Simulation summary

Within PBE, YGaN2 in R-3m is found to have a hole eff. mass (directional harmonic avg.) of 0.669 m0.
Within PET-MAD-S 1.6 (machine-learned potential), orthorhombic C4ScTi3 in Cmmm ((010) in-plane biaxial strain of +1.5%) is found to have a mean atomic volume of 11.0 Å^3/atom.
Within r²SCAN, rhombohedral GaPt8SbSc2 in R3m (12 GPa) is found to have a computed band gap E_g of 0.00 eV.
Within PBE, cubic BaTiO3 in Pm-3m is found to have a cell length a of 4.020 Å, a crystal density of 5.959 g/cm³ and a mean NN distance of 2.177 Å. As measured, BaTiO3 (Pm-3m) has a = 4.009 Å (cubic perovskite, above the Curie point) and a density of 6.02 g/cm³ (cubic).
rhombohedral AuCrS2 in R-3m was studied in PBEsol (remark: not the ground state), where its average v_F equals 2.955 10⁵ m/s, its second-order elastic constant C11 equals 119.4 GPa, its second-order elastic constant C12 equals 92.61 GPa, its second-order elastic constant C13 equals 99.76 GPa, its second-order elastic constant C33 equals 128.2 GPa and its second-order elastic constant C44 equals -102.8 GPa.
monoclinic Cu5Pt in C2/m was studied in MACE-MPA-0 (machine-learned potential), where its heat of formation equals -0.09 eV per atom.
Within GFN1-xTB (tight binding), Al2PAs in P3m1 (-1.5% biaxial strain in the (11-20) plane) is found to have a strain-induced change in total energy of 3.844 meV atom⁻¹ and a direction-averaged in-plane stress σ_ip (positive for tension) of -1.893 GPa.
2H-copper aluminum dioxide ((0001) in-plane biaxial strain of -3.6%) was studied in PBE, where its mean atomic volume equals 9.6 Å^3/atom. As measured, unstrained CuAlO2 (P63/mmc) has a volume of 9.99 Å³/atom (diffraction).
Ti3VB4 in Pm (+2% biaxial strain in the (001) plane) was studied in PBE, where its density of states within about 0.2 eV of the Fermi energy equals 0.527 states/eV per atom, its strain-induced change in total energy equals 12.31 meV atom⁻¹ and its direction-averaged in-plane stress σ_ip (positive for tension) equals 9.313 GPa.
tetragonal AgCl2Li in I41/amd was studied in rev-vdW-DF2 (remark: doubtful: it includes the strain energy of another functional's geometry), where its heat of formation equals -1.25 eV per atom.
Within PBEsol, cubic F6K3Sc in Fm-3m (lattice parameters set to K3FeF6 values) is found to have a computed band gap E_g of 6.51 eV.
hexagonal Co2GeP in P-6m2 was studied in PET-OMat-S (machine-learned potential) (remark: without LO-TO splitting), where its highest-frequency Γ mode without LO–TO splitting equals 326 cm-1.